| compound | symmetry | system | observed | method | remark | average volume per atom [Å^3/atom] |
|---|---|---|---|---|---|---|
| moissanite-6H (SiC) | - | +2.4% biaxial strain in the (0001) plane | unstrained SiC (6-layer polytype, P63mc): volume 10.36 Å³/atom (diffraction) | MEAM (force field) | - | 10.8 |
| IrNiSi2 | Pmm2 | - | - | vdW-DF2 | - | 13.9 |
| ordered In0.2Ga0.8P0.2As0.8 | R3m | +1.5% biaxial strain in the (0001) plane | - | r2SCAN+D4 | - | 23.6 |
| SrO2 | C2/c | at 7.5 GPa | SrO2 (I4/mmm) at ambient pressure: volume 13.76 Å³/atom (diffraction) | SCAN+rVV10 | - | 12.9 |
| Sr2CdI6 | P-31m | at 3 GPa | - | r2SCAN+D3(BJ) | - | 37.1 |
| Ir7Ga | Fm-3m | - | - | HSE06 hybrid DFT | - | 14.0 |
| CuInSO | C2/m | - | - | AM05 | - | 17.7 |
| Hg2Ge2Bi3As | C2 | - | - | N12 | - | 31.5 |
| Sn2SeS3 | R-3m | - | - | PBEsol+D3(BJ) | - | 22.8 |
| TiMoRu | P4/nmm | - | - | DFT (PBEsol) | - | 14.6 |
| Fe3PbSn2 | P6/mmm | - | - | MACE-MPA-0 (machine-learned potential) | not the ground state | 18.5 |
| BaAuSi | P63/mmc | - | - | r2SCAN+SOC | - | 27.0 |
| Sr2Fe2OS2Cl2 | I4/mmm | -1% uniaxial strain along [001] | - | HSE06 hybrid DFT | - | 19.5 |
| ordered Cd0.5Hg0.5Se0.75S0.25 | C2 | - | - | r2SCAN meta-GGA | - | 28.3 |
| ordered Mg0.75Zn0.25Se | I-42m | - | - | HISS | - | 25.3 |
| Sc2PBi | P63/mmc | +1.5% biaxial strain in the (11-20) plane | - | optB88-vdW | - | 22.7 |